Simulation summary

Compound & Space group & System & Theory & Remark & Calculated band gap [eV] & experiment \\
\hline
MgAu2Al & I4/mmm & - & DFT-r2SCAN & - & 0.00 & - \\
Y2FeC2 & C2/m & - & PBEsol+DMFT & - & 0.00 & - \\
Bi4Se3O4 & Amm2 & - & evGW0@r²SCAN & - & 1.29 & - \\
rock-salt gallium phosphide & Fm-3m & - & DFT-r2SCAN & - & 0.00 & GaP (zincblende, F-43m): band gap = 2.25 eV (indirect) \\
K2Mg2Si2O7 & P-31m & - & DFT (LDA) & - & 5.08 & - \\
Rb2KTcO4 (100) surface & I-4 & 9.5 Å thick film & DFT-HSE06 & - & 1.51 & - \\
Hf2CoSn & P2_1/m & - & HSEsol+SOC & - & 0.00 & - \\
K2CaSn2S4 (100) surface & C2/m & 19.5 Å thick film & HISS & - & 1.88 & - \\
La6ZnBi2 & P-62m & - & DFT (LDA) & - & 0.00 & - \\
Ti2CrIr & Fm-3m & (110) surface, 6.4 Å film & DFT-PBEsol & - & 0.00 & - \\
Na2LiTeF & P4/mmm & - & M06-HF & - & 7.97 & - \\
OsO2Cl2 & I4/mmm & two-dimensional (2D) nanosheet, 1 layer thick & HISS & - & 0.00 & - \\
MgHg4S2Se3 & Imm2 & - & DFT-PBEsol & doubtful: it relaxed to a cell whose proportions differ from the given one's by over 8% & 0.00 & - \\
Pd2Si5GeP4 & P1 & - & DFT-HSE06 & - & 0.35 & - \\
Hf3Co6B3Si2Ge & Fmm2 & - & DFT-r2SCAN & - & 0.00 & - \\
In4AlPAs4 (100) surface & I-4m2 & 6.3 Å thick film & HISS & - & 1.16 & - \\
RhCo4Ga5 (110) surface & P4/mmm & 8.2 Å thick film & DFT-r2SCAN & doubtful & 0.00 & - \\
AgCu5Zn4 (101) surface & P4/mmm & 5.7 Å thick film & DFT-r2SCAN & - & 0.00 & - \\
NaLiB12C2 & Pm & - & GW (G0W0 from r²SCAN) & - & 2.64 & - \\
LaO2 (100) surface & Immm & 11.1 Å thick film & DFT-HSE06 & - & 2.53 & - \\
Li4BaSrO4 & C2/m & - & DFT-HSE06 & - & 4.92 & - \\
CoPt3Ni2 (100) surface & C2/m & 19.4 Å thick film & DFT-HSE06 & - & 0.00 & - \\
TaRu5Si4 & P4/mmm & - & HISS & - & 0.00 & - \\
In2AsSb & I-42d & (110) surface, 13.4 Å film & DFT (LDA) & - & 0.40 & InAs0.50Sb0.50 (alloy, zinc blende, F-43m): band gap = 0.11 eV (film, 5 K, magneto-infrared transmission) \\